r²SCAN run on Sc4Au3In (space group R-3m) (remark: without LO-TO splitting) finished: ω_max(Γ) = 220 cm-1
PET-OMat-S (machine-learned potential) run on Ag2BaGeSSe3 (space group P1, No. 1), ε_[100] = -2%, uniaxial (remark: without LO-TO splitting) finished: ω_max(Γ) = 350 cm-1
GGA-PBEsol run on SnMgPb2Se4 (space group P2/m, No. 10) (remark: without LO-TO splitting) finished: ω_max(Γ) = 183 cm-1
GFN1-xTB (tight binding) run on In3BP4 (space group Amm2, No. 38) (remark: without LO-TO splitting) finished: ω_max(Γ) = 528 cm-1
PET-OMat-S (machine-learned potential) run on Sc2Cu3Ga (space group R-3m) (remark: without LO-TO splitting) finished: ω_max(Γ) = 271 cm-1
GGA-PBEsol run on tristrontium diarsenide (space group P-3m1, No. 164) (remark: without LO-TO splitting) finished: ω_max(Γ) = 159 cm-1
PET-OMAD-S (machine-learned potential) run on AlB2-type magnesium diboride, ε_[11-20] = -1.5%, uniaxial (remark: without LO-TO splitting) finished: ω_max(Γ) = 740 cm-1
PET-OMAD-S (machine-learned potential) run on Cu4CaP2 (space group R-3m, No. 166) (remark: without LO-TO splitting) finished: ω_max(Γ) = 297 cm-1
MACE-MPA-0 (machine-learned potential) run on gamma-Si3N4 (space group Fd-3m), +3% biaxial strain in the (111) plane, other dimensions held (remark: without LO-TO splitting) finished: ω_max(Γ) = 869 cm-1; vs observed: unstrained Si3N4 (beta, P63/m): highest zone-centre phonon = 1045 cm⁻¹ (ceramic, 300 K, micro-Raman)
PET-MAD-S 1.6 (machine-learned potential) run on K4SeTe (space group P4/mmm, No. 123) (remark: without LO-TO splitting) finished: ω_max(Γ) = 152 cm-1
rVV10 run on Ca3Sb2S4Te2 (space group R-3m), +0.75% biaxial strain in the (0001) plane (remark: without LO-TO splitting) finished: ω_max(Γ) = 295 cm-1
r²SCAN run on In2Ga2P3As (space group Cmm2) (remark: without LO-TO splitting) finished: ω_max(Γ) = 340 cm-1
r²SCAN run on SnZnAuTi (space group Pmmm, No. 47) (remark: without LO-TO splitting) finished: ω_max(Γ) = 253 cm-1
HSE run on Ba4O3 (space group P-43m) (remark: without LO-TO splitting) finished: ω_max(Γ) = 325 cm-1
HSEsol run on Co2IrNb (space group P4/mmm, No. 123), (110) plane strained biaxially by -1.6% (remark: without LO-TO splitting) finished: ω_max(Γ) = 287 cm-1
r²SCAN run on CdAu2SiTe4 (space group I-42m, No. 121), lattice parameters set to Au2ZnSiTe4 values (remark: without LO-TO splitting) finished: ω_max(Γ) = 356 cm-1
LDA run on L12 Rh3Ta, ε_[001] = +2.4%, uniaxial (remark: without LO-TO splitting) finished: ω_max(Γ) = 229 cm-1
GGA-PBEsol run on tin niobate (space group C2/c, No. 15) (remark: without LO-TO splitting) finished: ω_max(Γ) = 879 cm-1
PET-MAD-S 1.6 (machine-learned potential) run on Sn2NaRbCl6 (space group R3, No. 146) (remark: without LO-TO splitting) finished: ω_max(Γ) = 270 cm-1
r2SCAN+D3(BJ) run on BClBrI (space group P21/m, No. 11), at a pressure of 1 GPa (remark: without LO-TO splitting) finished: ω_max(Γ) = 881 cm-1
PET-OMat-S (machine-learned potential) run on PtV2Si2 (space group Immm, No. 71) (remark: without LO-TO splitting) finished: ω_max(Γ) = 536 cm-1
r²SCAN run on CsRb2KH4 (space group P4/mmm) (remark: without LO-TO splitting) finished: ω_max(Γ) = 642 cm-1
SG4 run on RhZrHf2 (space group P4/mmm, No. 123), ε_[110] = -1.6%, uniaxial (remark: without LO-TO splitting) finished: ω_max(Γ) = 189 cm-1
GGA-PBEsol run on B7P2As3Sb2 (space group R3m, No. 160) (remark: without LO-TO splitting) finished: ω_max(Γ) = 779 cm-1
HISS+SOC run on Cu2SrSe2 (space group P-3m1, No. 164) (remark: without LO-TO splitting) finished: ω_max(Γ) = 185 cm-1
GGA-PBEsol run on wurtzite zinc telluride, shear strain of +1.12% between the [0001] and [1-100] directions (remark: without LO-TO splitting) finished: ω_max(Γ) = 184 cm-1; vs observed: unstrained ZnTe (zinc blende, F-43m): highest zone-centre phonon = 177 cm⁻¹ (single crystal, 300 K, off-resonance Raman)
PET-MAD-S 1.6 (machine-learned potential) run on PdLaGe2Si (space group I4mm, No. 107) (remark: without LO-TO splitting) finished: ω_max(Γ) = 325 cm-1
PET-MAD-S 1.6 (machine-learned potential) run on ilmenite-type zinc tin trioxide, ε_[0001] = +2.4%, uniaxial (remark: without LO-TO splitting) finished: ω_max(Γ) = 622 cm-1
CHGNet 0.3.0 (machine-learned potential) run on RuNaO3 (space group R-3c, No. 167) (remark: without LO-TO splitting) finished: ω_max(Γ) = 632 cm-1
r²SCAN run on ZnLiCsF6 (space group P312, No. 149) (remark: without LO-TO splitting) finished: ω_max(Γ) = 485 cm-1
GFN1-xTB (tight binding) run on Ga2AlBP4 (space group P3m1), +3% biaxial strain in the (10-10) plane (remark: without LO-TO splitting) finished: ω_max(Γ) = 610 cm-1
AM05 run on Ba2AuCu (space group Fm-3m), on the lattice of Ca2AuCu (remark: without LO-TO splitting) finished: ω_max(Γ) = 141 cm-1